Simulation summary

| crystal | symmetry | lab value | theory | remark | highest phonon wavenumber at q = 0 (without LO–TO splitting) [cm⁻¹] |
|---|---|---|---|---|---|
| cubic BaZrO3 | Pm-3m | highest zone-centre phonon = 520 cm⁻¹ (cubic perovskite, ceramic, IR spectroscopy) | DFT (LDA) | without LO-TO splitting | 524 |